DFT results

HSE06 gives Al<sub>2</sub>NP (space group #156) a computed bandgap energy of 0.24 eV.
Measurements on bulk AlSb (F-43m) find a smallest direct gap of 2.3 eV. PBE gives the (1 1 0) surface plane of aluminum antimonide (AlSb) (film thickness 10.9 Å) a computed minimum direct energy gap of 1.183 eV.
Experiment gives bulk InP (zinc blende, F-43m) a band gap of 1.34 eV (300 K). HSE06@PBE predicts that the (110) surface of zinc-blende InP (space group F-43m) (4.2 Å film) has a computed bandgap energy of 2.46 eV.
HSE06@PBE predicts that a 2D form of HfSSe (space group #12) (number of layers: 3) has an ionisation energy of 6.31 eV.
HSE06 gives N substituting for O (site 1 of 9) in Ba2SrTi3O9 (space group Pm) (11.1% N) a computed occupied-unoccupied gap of 0.489 eV, a net spin magnetisation per cell of 1 Bohr magnetons and a maximum site-projected spin moment of 0.562 Bohr magnetons.
Experiment gives CuI (F-43m) a formation enthalpy of -67.8 kJ/mol, or -0.351 eV/atom (298.15 K). r2SCAN predicts that gamma-copper(I) iodide (space group #216) (remark: doubtful: it includes the strain energy of another functional's geometry) has an E<sub>form</sub> of -0.32 eV atom⁻¹.
vdW-DF-C09 predicts that Hg1 Na1 Sb4 Sc3 (space group P-43m) (remark: doubtful: it includes the strain energy of another functional's geometry) has an E<sub>form</sub> of -0.25 eV atom⁻¹.
PBE gives CaZnC2O6 (space group R-3) a ΔE<sub>mix</sub> vs. R-3c CaCO<sub>3</sub> and R-3c ZnCO<sub>3</sub> of -0.767 meV atom⁻¹.